WGe in P-6m2, hexagonal
functional: DFT (PBEsol)
resistivity–mean free path product in the basal plane: 28.19 10⁻¹⁶ Ω m²
c-axis resistivity–mean free path product: 14.39 10⁻¹⁶ Ω m²

akimotoite (MgSiO3) in R-3, rhombohedral
functional: mBJ
calculated electronic band gap: 8.01 eV
experiment: MgSiO3 (enstatite, Pbca): band gap = 8.8 eV (300 K, normal-incidence specular reflectance)

AlN, (0001) biaxial strain, ε = +2%
functional: revPBE
conduction-band effective mass: 0.29 m0

fcc VH2
functional: r2SCAN meta-GGA
ΔHf: -0.24 eV atom⁻¹

NiAgIn2 in Fm-3m, cubic
functional: DFT (PBE)
average DOS within approximately ±0.2 eV of the Fermi level: 0.273 states/eV per atom
Fermi-surface average of vF: 10.10 10⁵ m/s

GaScIn2N4 in I-4m2
functional: optB88-vdW
calculated electronic band gap: 0.00 eV

half-Heusler LiZnAs in F-43m, cubic, (001) biaxial strain, ε = -2%
functional: DFT (PBEsol)
volume: 16.5 Å3/atom

fluorite-type AuAl2, at 7.5 gigapascals
functional: MACE-MPA-0 (machine-learned potential)
volume: 17.5 Å3/atom
experiment: AuAl2 (Fm-3m) at ambient pressure: volume = 18.00 Å³/atom (diffraction)

face-centered cubic La
functional: r2SCAN meta-GGA
volume: 36.9 Å3/atom
experiment: volume = 37.13 Å³/atom (diffraction)

K8SeS3 in Pm-3m
functional: DFT (PBEsol)
ne − no: 0.000

OsO2 in P42/mnm, at 7.5 GPa
functional: DFT (PBEsol)
average DOS within approximately ±0.2 eV of the Fermi level: 0.454 states/eV per atom
polycrystalline shear modulus in the Voigt-Reuss-Hill approximation: 80.43 GPa
Hill Young's modulus EH: 224.1 GPa
C11: 355.7 GPa
C12: 344.1 GPa
C13: 270.6 GPa

ordered Ba0.5Sr0.5O in P4/mmm, tetragonal
functional: DFT (PBE)
remark: doubtful: it includes the strain energy of another functional's geometry
ΔH_mix relative to SrO (Fm-3m) and BaO (Fm-3m): 44.63 meV/atom